Computed values

At the GW (G₀W₀@PBE) level, TaRbO3 (space group Amm2, no. 38) shows a calculated smallest direct gap of 4.353 eV. At the rVV10 level, ordered Sc0.5In0.5N (space group R-3m, no. 166) shows a calculated smallest direct gap of 2.139 eV. At the LDA level, wurtzite Si0.5Ge0.5 (space group P63mc, no. 186) (+2% [1-100] uniaxial strain) shows a calculated smallest direct gap of 0.315 eV. In the lab, unstrained La2CaS4 (Th3P4 type, I-43d) shows a band gap of 2.7 eV (powder). According to HSE06@PBE, La2CaS4 (space group I-42d, no. 122) (-2% equibiaxial strain in (001)) has a calculated smallest direct gap of 3.019 eV. According to HSE06, Ti2LaNaO6 (space group Fm-3m, no. 225) has a calculated smallest direct gap of 3.217 eV. According to PBE0@PBE, ordered Hf0.25Zr0.75S2 (space group P-4m2, no. 115) has a calculated smallest direct gap of 2.634 eV. At the GGA-PBE level, TaBiSn2O6 (space group Pmm2, no. 25) shows a calculated smallest direct gap of 1.643 eV. According to HSE06, ordered Ge0.125Si0.875 (space group Cmm2, no. 35) has a calculated smallest direct gap of 0.999 eV. At the GW (G₀W₀@PBE) level, Al3P2As (space group P3m1, no. 156) (+1% [0001] uniaxial strain, lateral dimensions fixed) shows a calculated smallest direct gap of 3.134 eV. At the LDA level, Cs2Zn3ZrF12 (space group R-3m) (+1.2% biaxial strain in the (0001) plane) shows a calculated smallest direct gap of 3.634 eV. Experimentally, unstrained LiF (rock salt, Fm-3m) has a band gap of 13.7 eV (mostly low-temperature values). At the WC level, wurtzite LiF (-2% equibiaxial strain in (11-20)) shows a calculated smallest direct gap of 7.405 eV. Experiment gives SrHfO3 (Pnma) a band gap of 6.1 eV (film, spectroscopic ellipsometry). At the HSE06@PBE level, tetragonal SrHfO3 (space group I4/mcm) shows a calculated smallest direct gap of 5.939 eV. According to GW (G₀W₀@PBEsol), AlTaO4 (space group P-4m2) has a calculated smallest direct gap of 4.813 eV. At the HSE06@PBE level, SrBa3O2I4 (space group Cm, no. 8) shows a calculated smallest direct gap of 4.473 eV. In the lab, SrSe (Fm-3m) shows a smallest direct gap of 4.47 eV (NaCl structure, 2 K, at X). According to HSE03, rock-salt SrSe (space group Fm-3m, no. 225) has a calculated smallest direct gap of 3.466 eV. Experiment gives AlSb (F-43m) a smallest direct gap of 2.22 eV (300 K, optical). According to GGA-PBEsol, cubic AlSb has a calculated smallest direct gap of 1.447 eV.